Computed values

rhombohedral Ga4BP5 (space group R3m) by r2SCAN => hole mass (harmonic mean over directions) 0.233 m_e
rhombohedral Hf2PSe2 (space group R-3m), freestanding sheet, thickness of 3 layers by r2SCAN+D3(BJ) => mean distance to the nearest neighbour 2.630 Å, height between the outermost atoms 24.66 Å, mean spacing of the layers 9.234 Å
tetragonal ZrTiN2 (space group I41/amd) by HSE06 => density of states within about 0.4 eV of the Fermi level 0.352 states/eV per atom
PbCd2Se3 (space group C2/c), (010) surface, 18.5 Å film by MACE-MPA-0 (machine-learned potential) => surface energy 0.20 J/m2
tetragonal MgVRu2 (space group P4/mmm) by HSE06 => density of states within about 0.2 eV of the Fermi level 0.454 states/eV per atom, mean Fermi velocity 5.245 10⁵ m/s
tetragonal MnCuO2 (space group I4122) by WC => density of states within about 0.4 eV of the Fermi level 0.500 states/eV per atom, spin polarisation near the Fermi level 6.33 %, largest spin moment on one atom 3.081 μB [experiment: MnCuO2 (triclinic, magnetically ordered, P-1): ordered moment 3.05 μB (powder, for Mn, earlier neutron diffraction)]
(001) orthorhombic Pd2SnP surface (space group Pnma), t_film = 13.6 Å by PBEsol => surface energy 1.43 J/m2
(11-20) trigonal NaGeBiTe3 surface (space group P3m1), t_film = 10.8 Å by HSE06 => electron affinity 3.79 eV
Ni6Co2Cu3Al (space group Immm) by EAM (force field) => bulk modulus 145 GPa
Ti2CAs (space group R-3m), (11-20) surface, 4.8 Å film by BEEF-vdW (remark: doubtful: it includes the strain energy of another functional's geometry) => surface energy 1.90 J/m2
tetragonal ScTi2Ru3 (space group P4/mmm) by r2SCAN+SOC => formation energy -0.78 eV/atom
tetragonal VCo8 (space group I4/mmm) by MEAM (force field) => shear modulus (Hill average) 72.73 GPa, Young's modulus (Hill average) 194.0 GPa, elastic constant C11 315.8 GPa, elastic constant C12 113.1 GPa, elastic constant C13 157.0 GPa, elastic constant C33 261.9 GPa
VSeSN3Cl2 (space group P-1) by r2SCAN+D3(BJ) => formation energy -0.34 eV/atom
trigonal Nb4MoCN4 (space group P3m1), neutral missing niobium atom (site 1 of 4), relative to the pure elements, supercell of 40 atoms by PBEsol => formation energy 4.33 eV
BaSrSn4O6 (space group Amm2) by HSE06 (remark: doubtful: the cell and its end members may not have kept one structure) => energy of mixing from BaSn2O3 and SrSn2O3 in the Cmcm structure -1.889 meV/atom
Y3Pt4Ge4 (space group C2/m), neutral Ge vacancy (3-fold site), 33-atom cell, from the pure elements by PBEsol => formation energy 2.40 eV
Ag2Cu3Al8 (space group Cmmm) by PBEsol => bulk modulus 104 GPa
Hf4InC2Sb, thin film exposing the (11-20) face, thickness: approx. 8 Å, indexing: ordered cell, substitution: Bi for outermost Sb by LDA => work function 3.58 eV
rhombohedral BaVS2O8 (space group R-3), substitutional tungsten on the vanadium site, 1 in every 4 substituted by r2SCAN => net spin moment of the cell 11 μB, largest spin moment on one atom 2.460 μB
In8P3As5 (space group P3m1), Al substituting for In (site 3 of 8), 1 in 24 by r2SCAN => substitution energy -0.49 eV
Sc3C (space group R-3m), (11-20) surface, 9.8 Å film by PBEsol => surface energy 1.59 J/m2
tetragonal LuAgTe2 (space group P-421m) by AM05 (remark: doubtful: it includes the strain energy of another functional's geometry) => formation energy -0.80 eV/atom
monoclinic YSc2N3 (space group P21/m) by HISS (remark: doubtful) => electron effective mass 0.27 m_e
(110) orthorhombic RbUAuTe3 surface (space group Cmcm), t_film = 4.2 Å by HISS (remark: doubtful: this k-mesh is coarse for a metal) => electron affinity 3.36 eV